Computed values

[DFT-HSE06] CaRh2Zn2B (space group No. 123): c33 = 178.5 GPa, c44 = 44.10 GPa, Voigt-Reuss-Hill Poisson ratio ν_VRH = 0.255, isotropic aggregate VP = 5.601 km s⁻¹, transverse acoustic velocity vT in polycrystalline form = 3.212 km s⁻¹, Debye characteristic temperature from elastic data = 422.7 K
[DFT-r2SCAN] Hf2ZrS6 (space group No. 8): hole conductivity effective mass (directional harmonic mean) = 0.678 m_0, Γ-point frequency of the computational cell's topmost phonon branch = 407.4 1/cm, mixing energy relative to ZrS2 and HfS2 in the C2/m structure = 0.117 meV atom⁻¹
[PET-OMAD-S (machine-learned potential)] PbZn4Te5 (space group Imm2): Voigt–Reuss–Hill shear modulus = 7.90 GPa, Young's modulus (Voigt–Reuss–Hill average) = 22.23 GPa, Voigt-Reuss-Hill Poisson ratio ν_VRH = 0.408, isotropic aggregate VP = 2.917 km s⁻¹, transverse acoustic velocity vT in polycrystalline form = 1.151 km s⁻¹, Debye characteristic temperature from elastic data = 123.8 K
[DFT-HSE06] Ti3Zn2Ga (space group No. 123), (001) in-plane biaxial strain of +1.5% (remark: without LO-TO splitting): ω_max(Γ) = 249 1/cm
[SevenNet-0+D3(BJ) (machine-learned potential)] In2O3 (space group No. 12): E_f = -1.62 eV/atom [measured: In2O3 (Ia-3): formation enthalpy -222.47 kcal/mol, or -1.9294 eV/atom (298 K)]
[DFT-r2SCAN] LaYCu2O6 (space group R32) (remark: doubtful: the cell and its end members may not have kept one structure): mixing energy relative to LaCuO3 and YCuO3 in the R-3c structure = 12.64 meV atom⁻¹
[MACE-MPA-0+D3(BJ) (machine-learned potential)] LaZnPO (space group R-3m): volume = 18.1 Å³/atom
[GFN1-xTB (tight binding)] B1 InP (remark: without LO-TO splitting): ω_max(Γ) = 237 1/cm [measured: InP (zinc blende (B3), F-43m): highest zone-centre phonon 306.9 cm⁻¹ (confocal micro-Raman)]
[DFT (LDA)] MnCo2Sn (space group No. 225), [110], [001] shear strain component = +3.38%: density of states within about 0.2 eV of the Fermi energy = 0.348 states/eV per atom, mean carrier speed at the Fermi energy = 4.969 10⁵ m/s, near-EF spin polarization = 65.76 %, maximum atom-resolved spin moment = 2.991 Bohr magnetons, strain energy per atom = 5.395 meV atom⁻¹, shear stress component = 4.115 GPa [measured: unstrained MnCo2Sn (L2_1, Fm-3m): ordered moment 4 μB (for Mn)]
[r2SCAN+D3(BJ)-ATM] Rb2LaScS4 (space group No. 10) (remark: doubtful): average electron effective mass = 0.71 m_0
[DFT-PBEsol] CsRbCu4V2S8 (space group Pm) (remark: doubtful): one-third of the trace of the high-frequency dielectric tensor = 5.993, n∞ (orientational average) = 2.448
[DFT-PBEsol] Pb3Zn2HgTe6 (space group No. 12): incompressibility = 49 GPa